DFT results

Task: estimate the HSE06 hybrid DFT result for orthorhombic F2Ga2O4Si [Pnma].
Answer: volume 10.4 Å³ per atom

Task: estimate the r2SCAN+rVV10 result for tetragonal As2CdSn2 [I4_1/amd].
Answer: volume 29.6 Å³ per atom

Task: estimate the r2SCAN meta-GGA result for orthorhombic Ag2GeS2Te [Cmc2_1].
Answer: volume 25.2 Å³ per atom

Q: What does HSE06+D3 give for BS [R3m]?
A: The volume is 13.2 Å³ per atom.

Task: estimate the r2SCAN meta-GGA result for orthorhombic N2TaY [Pnma].
Answer: volume 12.5 Å³ per atom

Q: What does r2SCAN+U give for cubic Mn2O12S3Tl2 [P2_13]?
A: The volume is 14.1 Å³ per atom.

When AsTh (Fm-3m) is measured, the volume is 26.62 Å³/atom (diffraction).
Task: estimate the r2SCAN meta-GGA result for rocksalt AsTh (spin polarization neglected).
Answer: volume 27.2 Å³ per atom

Q: What does r2SCAN meta-GGA give for Ca4HfN4 [P-1]?
A: The volume is 16.8 Å³ per atom.

Task: estimate the r2SCAN meta-GGA result for monoclinic AsCdCsO4 [P2_1/m].
Answer: volume 18.2 Å³ per atom

As measured, ILiO3 (P63) has a volume of 13.44 Å³/atom (diffraction).
Task: estimate the r2SCAN+U result for hexagonal ILiO3 [P6_3].
Answer: volume 13.4 Å³ per atom

Task: estimate the r2SCAN meta-GGA result for tetragonal MoPt [P4/mmm].
Answer: volume 15.2 Å³ per atom

Q: What does r2SCAN+rVV10 give for orthorhombic GaO5ScSr2?
A: The volume is 14.0 Å³ per atom.

Task: estimate the HSE06+D3 result for tetragonal InRbTe2 [I4/mcm].
Answer: volume 33.7 Å³ per atom

Q: What does r2SCAN meta-GGA give for URuSb2 [P4/nmm]?
A: The volume is 22.9 Å³ per atom.

Q: What does r2SCAN meta-GGA give for cubic Mo3Ni [Pm-3n]?
A: The volume is 14.3 Å³ per atom.

Q: What does r2SCAN meta-GGA give for triclinic N2WY [P-1]?
A: The volume is 11.8 Å³ per atom.

Q: What does HSE06 hybrid DFT give for Y4CuI5 [C2/m]?
A: The volume is 34.0 Å³ per atom.

Task: estimate the rev-vdW-DF2 result for SrO3 [Aea2].
Answer: volume 14.3 Å³ per atom

Task: estimate the r2SCAN+U result for triclinic Cd2Cu3Mg3O24PbV6 [P1].
Answer: volume 12.9 Å³ per atom

Q: What does r2SCAN+rVV10 give for monoclinic AgBSe2 [C2]?
A: The volume is 18.7 Å³ per atom.

Task: estimate the r2SCAN meta-GGA result for trigonal AlFe8Mg3 [P3m1].
Answer: volume 14.0 Å³ per atom

Task: estimate the HSE06 hybrid DFT result for tetragonal O8SiZr3 [I-42m].
Answer: volume 10.6 Å³ per atom

In the lab, Bi2MoO6 (Pca21) shows a volume of 13.64 Å³/atom (diffraction).
Task: estimate the r2SCANh result for koechlinite (Bi2MoO6).
Answer: volume 13.9 Å³ per atom

Task: estimate the r2SCAN meta-GGA result for Gd2Ru3Al [P63/mmc].
Answer: volume 18.2 Å³ per atom

Task: estimate the r2SCAN+U+rVV10 result for hexagonal ClFeN3O3 [P6_3mc].
Answer: volume 16.4 Å³ per atom

Measurements on MnMoO4 (C2/m) find a volume of 14.23 Å³/atom (diffraction).
Task: estimate the r2SCAN meta-GGA result for wolframite-type MnMoO4.
Answer: volume 11.2 Å³ per atom

Task: estimate the r2SCAN meta-GGA result for tetragonal Ag2GaInS4 [I-4].
Answer: volume 23.0 Å³ per atom

Task: estimate the HSE06+D3 result for monoclinic Ga2Te5 [C2/m].
Answer: volume 29.6 Å³ per atom

Task: estimate the r2SCAN meta-GGA result for tetragonal Ge10Rh4Tm5 [P4/mbm].
Answer: volume 18.5 Å³ per atom

Q: What does r2SCAN+rVV10 give for Dy3SnSe2 [Immm]?
A: The volume is 25.5 Å³ per atom.

Q: What does r2SCAN meta-GGA give for tetragonal Be4MgPt5 [P4/mmm]?
A: The volume is 12.2 Å³ per atom.

Q: What does HSEsol give for orthorhombic HgMgSe2 [Pmn2_1]?
A: The volume is 27.1 Å³ per atom.